NbSe2 (P63/mmc), uniaxial strain ∥ [1-100]: -1.5%
functional: r2SCAN+D3(BJ)
c-axis length: 25.00 Å
theoretical density: 6.464 g/cc
mean nearest-neighbour distance: 2.586 Å
shortest Nb–neighbor distance in the first coordination shell: 2.585 Å
longest Nb bond length in the first coordination shell: 2.597 Å
average transverse strain: 0.335 %
measured: unstrained NbSe2 (4H, P63/mmc): a = 3.44, c = 25.24 Å (phase reported at Nb excess x 0.05-0.17); unstrained NbSe2 (hexagonal, high-temperature form): density = 6.46 g/cm³

O1-NiO2 (P-3m1), uniaxial strain ∥ [0001]: -3%
functional: HSE06+D3
remark: doubtful: two programs disagree under rVV10
c-axis length: 4.452 Å

MnCrV4 (P4/mmm), under biaxial strain of -1.2% in the (100) plane
functional: r2SCAN meta-GGA
c-axis length: 8.741 Å
theoretical density: 7.074 g/cc
mean nearest-neighbour distance: 2.476 Å
shortest Cr–neighbor distance in the first coordination shell: 2.481 Å
longest Cr bond length in the first coordination shell: 2.481 Å
strain along the (100) plane normal: 0.936 %

Al4CuCoTi2 (R-3m), under biaxial strain of +1% in the (11-20) plane
functional: r2SCAN meta-GGA
c-axis length: 20.93 Å
theoretical density: 4.790 g/cc
mean nearest-neighbour distance: 2.515 Å
shortest Cu–neighbor distance in the first coordination shell: 2.693 Å
longest Cu bond length in the first coordination shell: 2.926 Å
strain along the (11-20) plane normal: -1.297 %

MoTe2 (P21/m)
functional: r2SCAN+D3(BJ)
remark: doubtful
c-axis length: 14.00 Å
measured: c = 13.818 Å (1T' monoclinic, 300 K, neutron powder diffraction, on the paper's own axes)

Zn5AgIr2 (I4/mmm), uniaxial strain ∥ [100]: -0.5%
functional: r2SCAN meta-GGA
c-axis length: 7.428 Å
theoretical density: 12.12 g/cc
mean nearest-neighbour distance: 2.688 Å
shortest Ir–neighbor distance in the first coordination shell: 2.688 Å
longest Ir bond length in the first coordination shell: 2.756 Å
average transverse strain: 0.162 %

Tl2PtNaF6 (I4/mmm)
functional: r2SCAN meta-GGA
remark: doubtful
c-axis length: 8.979 Å

Pu3Sn (P4mm), +1% biaxial strain in the (100) plane
functional: DFT (PBEsol)
c-axis length: 4.618 Å
theoretical density: 14.88 g/cc
mean nearest-neighbour distance: 3.178 Å
shortest Pu–neighbor distance in the first coordination shell: 3.156 Å
longest Pu bond length in the first coordination shell: 3.309 Å
strain along the (100) plane normal: -0.975 %

Ta2ZrC3 (I4/mmm), uniaxial strain ∥ [100]: -1.2%
functional: r2SCAN meta-GGA
c-axis length: 13.62 Å
theoretical density: 11.64 g/cc
mean nearest-neighbour distance: 2.238 Å
shortest Ta–neighbor distance in the first coordination shell: 2.225 Å
longest Ta bond length in the first coordination shell: 2.269 Å
average transverse strain: 0.273 %

Zr6Ag7F31 (R-3), uniaxial strain ∥ [11-20]: +1%
functional: HSE06 hybrid DFT
c-axis length: 9.876 Å
theoretical density: 5.560 g/cc
mean nearest-neighbour distance: 2.172 Å
shortest Ag–neighbor distance in the first coordination shell: 2.470 Å
longest Ag bond length in the first coordination shell: 3.210 Å
average transverse strain: -0.363 %
measured: unstrained Zr6Ag7F31 (R-3): a = 14.009, c = 9.79 Å

Ni8Nb (I4/mmm), under biaxial strain of +0.75% in the (100) plane
functional: DFT (PBEsol)
c-axis length: 3.569 Å
theoretical density: 9.337 g/cc
mean nearest-neighbour distance: 2.455 Å
shortest Nb–neighbor distance in the first coordination shell: 2.504 Å
longest Nb bond length in the first coordination shell: 2.536 Å
strain along the (100) plane normal: -0.579 %

Hf4Si2CP (P-3m1)
functional: r2SCAN meta-GGA
remark: doubtful
c-axis length: 13.20 Å

Pb4SSe2Te (R3m)
functional: r2SCAN meta-GGA
remark: doubtful
c-axis length: 43.03 Å

In2Zn2S5 (R3m), under biaxial strain of -0.75% in the (11-20) plane
functional: HSE06+D3
c-axis length: 45.03 Å
theoretical density: 4.437 g/cc
mean nearest-neighbour distance: 2.377 Å
shortest S–neighbor distance in the first coordination shell: 2.231 Å
longest S bond length in the first coordination shell: 2.572 Å
strain along the (11-20) plane normal: 0.678 %
measured: unstrained In2Zn2S5 (hexagonal, polytype III_a, R3m): c = 46.27 Å

SnV (P6/mmm), under biaxial strain of +1% in the (10-10) plane
functional: r2SCAN meta-GGA
c-axis length: 4.669 Å
theoretical density: 7.038 g/cc
mean nearest-neighbour distance: 2.747 Å
shortest V–neighbor distance in the first coordination shell: 2.714 Å
longest V bond length in the first coordination shell: 2.816 Å
strain along the (10-10) plane normal: -0.610 %

V3As2 (P4/m), under biaxial strain of -4.5% in the (110) plane
functional: DFT (PBEsol)
c-axis length: 3.104 Å
theoretical density: 7.515 g/cc
mean nearest-neighbour distance: 2.408 Å
shortest As–neighbor distance in the first coordination shell: 2.350 Å
longest As bond length in the first coordination shell: 2.737 Å
strain along the (110) plane normal: 3.975 %
measured: unstrained V3As2 (P4/m): a = 9.413, c = 3.336 Å (diffraction)